Simulation summary

| compound | symmetry | system | functional | result | measured |
|---|---|---|---|---|---|
| Ta3NbC4 | Pm-3m, cubic | - | PET-OMAD-S (machine-learned potential) | shear modulus (Hill average) 148.9 GPa; Young's modulus (Hill average) 383.1 GPa; highest zone-centre vibration of the computed cell 624.5 cm⁻¹; energy of mixing from TaC and NbC in the Fm-3m structure -2.995 meV/atom; Poisson's ratio (Hill average) 0.286; longitudinal speed of sound in a polycrystal 6.197 km/s | - |
| LaAuGe | P6_3mc, hexagonal | - | r²SCAN | lattice constant a 4.490 Å; lattice constant c 8.216 Å; density 9.457 g/cm³; mean distance to the nearest neighbour 2.804 Å; shortest distance from Ge to its first shell of neighbours 2.607 Å; longest distance from Ge to its first shell of neighbours 2.607 Å | a = 4.462, c = 8.161 Å (diffraction) |
| TiWRuC | P-6m2, hexagonal | at the lattice parameters of TiWAlC | PBEsol | density of states within about 0.2 eV of the Fermi level 0.568 states/eV per atom | - |
| K4SeS | P4/mmm, tetragonal | - | LDA | volume 32.9 Å³ per atom | - |
| CuAu-ordered Ga2PAs | - | - | GW (G0W0 from PBE) | calculated band gap 1.66 eV | Ga2PAs (alloy, F-43m): band gap = 2.0 eV (300 K) |
| MgZnSSe | P3m1, trigonal | pressure: 1.5 GPa | MS2 | volume 22.2 Å³ per atom | - |
| RhIrAl2 | P4/mmm, tetragonal | - | MACE-MPA-0 (machine-learned potential) | lowest optical phonon at the zone centre (negative if imaginary) 107.5 cm⁻¹ | - |
| hexagonal tungsten monocarbide | P-6m2, hexagonal | - | r²SCAN | volume 10.4 Å³ per atom | volume = 10.32 Å³/atom (diffraction) |